Calculated properties

HSEsol run on Pt2NiPdGe2 (P-4m2) finished: theoretical E_gap = 0.00 eV
HSE06 hybrid DFT run on Ge1 Mo1 N4 Na2 (I-4) finished: theoretical E_gap = 2.93 eV
evGW0@PBEsol run on Mg1 O7 Si2 Zr1 (C2) finished: theoretical E_gap = 7.47 eV
AM05 run on Be1 Cd2 Mg1 Te4 (P3m1), cell parameters taken from MgBeZn2Te4 finished: theoretical E_gap = 1.51 eV
DFT (PBEsol) run on Cs2KRhCl6 (Fm-3m) finished: theoretical E_gap = 1.66 eV
DFT-LDA run on Al1 Cu5 Ir1 (R3m) finished: theoretical E_gap = 0.00 eV
GLLB-SC run on Cu1 Ga1 S1 Te1 (Cc), biaxially strained by +2% in the (001) plane, cell otherwise fixed finished: theoretical E_gap = 1.22 eV
HSE06 hybrid DFT run on Co4 Cu1 Ni1 Pt4 (Cm), at 6 gigapascals finished: theoretical E_gap = 0.00 eV
HSE06 hybrid DFT run on Y3Lu3Al2N (Fmm2) finished: theoretical E_gap = 0.00 eV
HSE06@PBE run on ordered In0.5Ga0.5S0.5Se0.5 (Pmn21), (001)-plane biaxial strain: +2% finished: theoretical E_gap = 2.15 eV
DFT (PBEsol) run on Al1 Cu1 O8 W2 (P-3m1) finished: theoretical E_gap = 1.69 eV
DFT (PBEsol) run on C1 Cu1 N1 S1 (P63mc), +2.25% [0001]/[11-20] shear strain finished: theoretical E_gap = 1.90 eV [experimental value: unstrained C1 Cu1 N1 S1 (P63mc): band gap = 3.6 eV]
DFT (PBEsol) run on C1 Mo1 (F-43m) finished: theoretical E_gap = 0.00 eV [experimental value: C1 Mo1 (phase not stated): band gap = 0 eV (a metal, no gap)]
SOGGA11-X run on Cu2 P2 Sn1 (I-42d) finished: theoretical E_gap = 1.04 eV
vdW-DF3-opt1 run on Pt3 Se10 Sn1 Zr1 (P3m1), biaxially strained by +1.6% in the (0001) plane, cell otherwise fixed finished: theoretical E_gap = 0.00 eV
HSE06 hybrid DFT run on Al6 As5 P1 (R3) finished: theoretical E_gap = 2.45 eV
r2SCAN meta-GGA run on Na2Ge2Se5 (P21/c) finished: theoretical E_gap = 2.20 eV
DD-r2SCANH run on Cs1 O5 P2 Rb1 (P1) finished: theoretical E_gap = 7.92 eV
HSE06+D3(BJ) run on Mo3Se3S2Te (Cm) finished: theoretical E_gap = 1.15 eV
HSE06+D3(BJ) run on C5H8F4N2O (C2/c), at 0.5 gigapascals finished: theoretical E_gap = 6.40 eV
HSE06+D3 run on ordered Ga0.625Al0.375Te0.125Se0.875 (P3m1), at 6 gigapascals finished: theoretical E_gap = 0.70 eV
WC run on Cu1 Ir1 Nb1 Ru1 (Pmmm), biaxially strained by +2.4% in the (001) plane, cell otherwise fixed finished: theoretical E_gap = 0.00 eV
HSE06 hybrid DFT run on La1 Rh1 Si2 Tl4 (P4/mmm) finished: theoretical E_gap = 0.00 eV
GLLB-SC run on Ga6PAs5 (Cm) finished: theoretical E_gap = 1.28 eV
DFT-LDA run on Br1 Ca3 Cl2 Sb1 (P4/mmm) finished: theoretical E_gap = 1.56 eV
vdW-DF3-opt2 run on L12 Pt3Ag (Pm-3m), +1% [110] uniaxial strain finished: theoretical E_gap = 0.00 eV
DFT-LDA run on CuHg2GaS4 (Aem2) finished: theoretical E_gap = 0.00 eV
r2SCAN meta-GGA run on Cd4 Pb1 Se5 (R3m), cell parameters taken from PbCd4S5 finished: theoretical E_gap = 1.41 eV
HSE06 hybrid DFT run on Ta2MoMn (Fm-3m) finished: theoretical E_gap = 0.00 eV
LDA+U run on Na2NiO3 (C2/m), on the lattice of Na2PdO3 finished: theoretical E_gap = 1.21 eV
rev-vdW-DF2 run on ordered W0.5Mo0.5Se0.75Te1.25 (Cm), at 2 gigapascals finished: theoretical E_gap = 0.59 eV
HSE06 hybrid DFT run on Cu4 Pt1 U1 (F-43m) finished: theoretical E_gap = 0.45 eV